First-principles data

When rhombohedral Al2 As4 In5 N3 in No. 160 is calculated with PET-OMAD-S (machine-learned potential), the volume is 20.8 Å³ per atom.

We ran r²SCAN+rVV10 on rhombohedral Mo2 Se3 Te1 in No. 160 and found that its mean electron mass is 0.69 electron masses.

We ran PBEsol on ScTiNi in P-62m and found that its calculated band gap is 0.00 eV.

We ran r2SCAN on orthorhombic Ge1 N2 Ti4 in No. 63 ([100] axis strained uniaxially by +3%) and found that its longest distance from Ti to its first shell of neighbours is 2.227 Å and its mean transverse strain is -0.897 %.

When V4Mn5O12 in C2/c is calculated with PBEsol, the net moment is 1.43 μB per atom.

We ran LDA on trigonal Hf1 Nb1 Se2 Te2 in No. 156 and found that its density of states within about 0.2 eV of the Fermi level is 0.568 states/eV per atom.

When cubic Hf1 Ir3 in No. 221 (under 2 GPa) is calculated with BEEF-vdW, the bulk modulus is 278 GPa. As measured, Hf1 Ir3 (Pm-3m) at ambient pressure has a bulk modulus of 297.9 GPa (sound velocity).

We ran r2SCAN on CuInTe2 in Pmn21 and found that its longest distance from Cu to its first shell of neighbours is 2.639 Å.

We ran WC on trigonal Cs1 I6 Mn1 Sc1 in No. 149 (-3% biaxial strain parallel to (0001)) and found that its largest spin moment on one atom is 4.365 μB.

We ran r2SCAN on tetragonal Al1 Ga1 N4 Sc2 in No. 82 ([110] axis strained uniaxially by -1.5%) and found that its energy relative to the unstrained cell is 1.312 meV/atom and its uniaxial stress, positive in tension is -2.258 GPa.

We ran MACE-MPA-0 (machine-learned potential) on trigonal Cu5 Ir4 Ni1 in No. 156 and found that its energy of formation is 0.09 eV per atom.

When orthorhombic Al2 Co1 Fe2 Ga2 in No. 69 (-1.5% biaxial strain parallel to (001)) is calculated with r²SCAN-L, the calculated band gap is 0.00 eV.

When C8H18N2Te4 in C2/m (at 1 GPa) is calculated with HSE06+D3(BJ), the calculated smallest direct gap is 1.219 eV and the hole mass (harmonic mean over directions) is 2.467 m_e.

When kotulskite (PdTe) (+3.38% [1-100]/[0001] shear strain) is calculated with SCAN, the calculated band gap is 0.00 eV. In the lab, unstrained PdTe (NiAs type, P63/mmc) shows a band gap of 0 eV (a metal, no gap).

We ran BEEF-vdW on monoclinic Mo1 S2 Se2 Sn1 in No. 6 (under 8 GPa) and found that its density of states within about 0.2 eV of the Fermi level is 0.487 states/eV per atom.

When monoclinic Be1 P2 in No. 14 is calculated with HSE06, the lattice constant a is 8.174 Å, the lattice constant b is 6.855 Å, the lattice constant c is 7.049 Å, the density is 2.444 g/cm³, the mean distance to the nearest neighbour is 2.142 Å and the β of the conventional cell is 102.5 °. Measurements on Be1 P2 (phase not stated) find a density of 2.49 g/cm³.

We ran PBEsol on rhombohedral B3 Ga2 Hf5 in No. 166 and found that its energy of formation is -0.46 eV per atom.

We ran HSE06 on tetragonal Co4 Cu1 Sn5 in No. 123 and found that its calculated band gap is 0.00 eV.

When monoclinic Se2 Sn1 Te2 Zr1 in No. 10 is calculated with rev-vdW-DF2, the bulk modulus is 30 GPa.

When tetragonal Ge1 Hf1 Ta1 in No. 129 (under 7.5 GPa) is calculated with r2SCAN, the change in volume is -3.941 %.

When Zn2InSb2 in I4/mmm is calculated with r²SCAN+SOC, the density of states within about 0.2 eV of the Fermi level is 0.310 states/eV per atom.

We ran r2SCAN on rhombohedral Ga1 Ge2 Ni1 O6 in No. 146 and found that its net moment is 0.18 μB per atom.

We ran PET-OMat-S (machine-learned potential) on cubic Ag1 Pd1 Tl1 Zn1 in No. 216 and found that its volume is 18.1 Å³ per atom.

When orthorhombic C4H6I2N2Zn in No. 63 (under 0.5 GPa) is calculated with r²SCAN+D3(BJ), the calculated smallest direct gap is 4.184 eV.

We ran PBEsol on tetragonal O8 P1 Sc2 V1 in No. 119 (under 1.5 GPa) and found that its mean electron mass is 1.54 electron masses.

When perovskite NdGaO3 (+3% biaxial strain parallel to (001)) is calculated with PBEsol, the volume is 11.8 Å³ per atom. Experiment gives unstrained NdGaO3 (Pnma) a volume of 11.44 Å³/atom (diffraction).

We ran HISS on monoclinic Fe1 Nb1 O6 Sr2 in No. 12 ([010] axis strained uniaxially by +2.4%) (remark: not the ground state) and found that its net moment is 0.50 μB per atom.

We ran LDA on tetragonal Ga1 Ir1 Ni1 Pt1 in No. 129 and found that its net moment is 0.17 μB per atom.

When CO2 in P42/mnm (started as P41212) is calculated with r²SCAN+rVV10 (remark: doubtful), the lattice constant a is 4.194 Å.

When InAl6As3Sb4 in R3m is calculated with MACE-MPA-0 (machine-learned potential), the bulk modulus is 55 GPa.

When trigonal S5 Sn1 Te1 V2 in No. 156 is calculated with r²SCAN+D3(BJ), the lattice constant a is 3.404 Å, the lattice constant c is 18.20 Å, the density is 4.622 g/cm³, the mean distance to the nearest neighbour is 2.482 Å, the shortest distance from V to its first shell of neighbours is 2.350 Å and the longest distance from V to its first shell of neighbours is 2.428 Å.

We ran PBEsol on tetragonal Co5 Cu1 Pt1 in No. 107 and found that its density of states within about 0.2 eV of the Fermi level is 1.008 states/eV per atom, its spin polarisation near the Fermi level is -66.99 % and its largest spin moment on one atom is 1.705 μB.